{"formula": "1T-PdSe2", "sg": "P-3m1", "xc": "r2SCAN+D3(BJ)+SOC", "volume [Å³/atom]": 19.8, "measured": "PdSe2 (Pbca): volume = 21.20 Å³/atom (diffraction)"}
{"formula": "intermetallic Sc4Cu2ZnAl", "sg": "R-3m", "xc": "hybrid DFT (HSE06)", "volume [Å³/atom]": 18.4}
{"formula": "TiFeIrGa", "sg": "F-43m", "xc": "rMS-RPBEl", "volume [Å³/atom]": 13.3}
{"formula": "tin antimonide (SnSb)", "sg": "Pmma", "case": "3 + 3 superlattice", "xc": "DFT (r2SCAN)", "volume [Å³/atom]": 28.4, "measured": "SnSb (Fm-3m): volume = 28.79 Å³/atom (diffraction)"}
{"formula": "wurtzite-derived Zn2SbN3", "sg": "Cmc2_1", "xc": "hybrid DFT (HSE06)", "theoretical band gap [eV]": 1.58, "measured": "Zn2SbN3 (alloy, P63mc): band gap = 1.55 eV (film, 4.25 K, near-band-edge photoluminescence)"}
{"formula": "GeSe2", "sg": "I-42d", "xc": "DFT (r2SCAN)", "lattice constant a [Å]": 5.948, "lattice constant c [Å]": 9.543, "density [g/cm³]": 4.536, "mean distance to the nearest neighbour [Å]": 2.372, "mean distance from Ge to its 4 nearest neighbours [Å]": 2.372, "measured": "a = 5.731, c = 9.691 Å (powder X-ray diffraction); GeSe2 (amorphous): density = 4.22 g/cm³"}
{"formula": "Ga4AsPSb2", "sg": "R-3m", "case": "2 + 2 superlattice", "xc": "DFT (r2SCAN)", "density of states within about 0.4 eV of the Fermi level [states/eV per atom]": 0.415}
{"formula": "HfTiCu3", "sg": "P4mm", "case": "1 + 1 superlattice", "xc": "SevenNet-0 (machine-learned potential)", "volume [Å³/atom]": 14.9}